Computed values

hexagonal Ni7Ge3Si in P-6m2, #187; HSE06; E_f: -0.34 eV atom⁻¹
tetragonal BaAg2AlSe4 in I-42m, #121; PBEsol (remark: without LO-TO splitting); highest phonon wavenumber at q = 0 (without LO–TO splitting): 344 1/cm
tetragonal MnCl2 in P4/nbm, #125; LMBJ; net spin moment: 0.00 μB/atom
trigonal CoPt in P-3m1, #164; PBEsol; unit cell dimension a: 2.659 Å; lattice constant c: 8.530 Å; density: 16.15 g/cc; ⟨dNN⟩: 2.502 Å; minimum first-shell coordination distance d_min of Co: 2.394 Å; d_max from Co to its first coordination shell: 2.659 Å [experiment: CoPt (P4/mmm): density = 15.5 g/cm³ (equiatomic permanent-magnet alloy)]
1T-TiSe2, +1.5% axial strain along [11-20] at fixed cross-section; r2SCAN+rVV10; calculated band-gap energy: 0.00 eV [experiment: unstrained TiSe2 (1T, normal state (1x1x1), P-3m1): band gap = 0.07 eV (300 K, earlier equilibrium experiments)]
trigonal NbWCN in P3m1, #156, at 3 gigapascals; WC; density of states within about 0.2 eV of the Fermi energy: 0.448 states/eV per atom
Ir5GaAl4 in P4/mmm; PET-OMat-S (machine-learned potential); softest optical mode frequency at q = 0 (negative if unstable): 55.98 1/cm
Hf3ZrSb2As2 in P-3m1, P-3m1 order with 20% unlike pairs; PET-MAD-S 1.6 (machine-learned potential); polycrystalline shear wave velocity: 2.499 km s⁻¹; Debye temperature derived from elastic moduli: 296.2 K
hexagonal TeS in P63mc, #186; PBEsol; mean atomic volume: 38.4 A^3/atom
trigonal CoSb2O6 in P-31m, #162; LDA; mean atomic volume: 11.0 A^3/atom [experiment: CoSb2O6 (P42/mnm): volume = 11.14 Å³/atom (diffraction)]
C6H2Cl4 in P21/c; HSE06+D3(BJ); calculated direct band gap: 4.619 eV; hole effective mass (harmonic mean over directions): 2.354 m_e
trigonal TiCo2As2 in P-3m1, #164, +1.5% axial strain along [1-100] at fixed cross-section; PBEsol; density of states within about 0.2 eV of the Fermi energy: 0.829 states/eV per atom; strain energy per atom: 2.271 meV per atom; uniaxial tensile stress (negative in compression): 3.574 GPa
orthorhombic SrGa2O4 in Pnma, #62; PBEsol; E_f: -2.25 eV atom⁻¹
ScGe2SbTe5 in P3m1, +1% biaxial strain in the (0001) plane; HSE06; calculated direct band gap: 0.701 eV
rhombohedral Fe3Ni2 in R-3m, #166; HSE06; density of states within about 0.2 eV of the Fermi energy: 0.327 states/eV per atom; spin polarization near the Fermi level: -35.17 %; largest on-site spin moment: 3.259 μ_B [experiment: Fe0.6Ni0.4 (alloy, Fm-3m): ordered moment = 2.44 μB (polycrystal, for Fe, 298 K, disordered, neutron scattering)]
triclinic ordered Si0.375Ge0.625O2 in P1, #1, at 3 gigapascals; HSE06; calculated band-gap energy: 6.06 eV
RbHg2GaTe4 in I222; MGGAC; me*: 0.26 m_e
orthorhombic ordered MnGa0.25Al0.75 in Pmmm, #47, opposite spins on successive (010) layers; PBEsol; density of states within about 0.4 eV of the Fermi energy: 0.834 states/eV per atom; largest on-site spin moment: 2.538 μ_B; E − EFM (FM-initialized reference): 109.9 meV per Mn atom
monoclinic CoCuInSb in P2/m, #10, fixed CoAuInSb cell; LDA; density of states within about 0.2 eV of the Fermi energy: 0.716 states/eV per atom
rhombohedral Ca2BO3F in R-3c, #167; HSE06+BSE; binding energy of the lowest Q = 0 exciton: 1.552 eV; refractive index at 589 nm including excitonic effects: 1.453
tetragonal Ca4Hf3O10 in I4/mmm, #139; r²SCAN; mean atomic volume: 13.7 A^3/atom
KAuPSe3 in C2/m, +2.4% uniaxial strain along [100], other dimensions held; HSE06; calculated band-gap energy: 2.05 eV [experiment: unstrained KAuPSe3 (C2/m): band gap = 1.93 eV (powder, 295 K, diffuse reflectance absorption edge)]
rhombohedral MgTiN2 in R-3m, #166; r²SCAN; bulk modulus B: 218 GPa
orthorhombic HfO2 in Pbcn, #60, -0.75% strain applied along the [001] axis; r²SCAN; me*: 1.00 m_e
monoclinic ordered LiSn0.5Ge0.5S2 in Cm, #8, -1.5% isotropic strain within the (100) plane; r²SCAN; strain energy per atom: 2.971 meV per atom; mean biaxial stress (tension positive): -1.367 GPa
monoclinic ordered Al0.25Ga0.75SBr in Cm, #8; DSH; calculated direct band gap: 4.682 eV
Ba2MnSe4 in I4/mmm; PBEsol (remark: not the ground state; doubtful: it relaxed to a cell whose proportions differ from the given one's by over 8%); net spin moment: 0.00 μB/atom
V5CrFe4 in P4/mmm; r²SCAN (remark: doubtful); E_f: -0.07 eV atom⁻¹
half-Heusler YNiBi in F-43m, #216; PET-OMat-S+D3(BJ) (machine-learned potential) (remark: without LO-TO splitting); highest phonon wavenumber at q = 0 (without LO–TO splitting): 188 1/cm
orthorhombic ordered Al0.25In0.75N in Amm2, #38; HSE06; calculated band-gap energy: 1.46 eV
C10H24P2O4 in C2/m; rVV10 (remark: doubtful); hole effective mass (harmonic mean over directions): 3.177 m_e
tetragonal InN in P42/mnm, #136, -1% isotropic strain within the (001) plane; AM05; mean atomic volume: 16.1 A^3/atom [experiment: unstrained InN (P63mc): volume = 15.39 Å³/atom (diffraction)]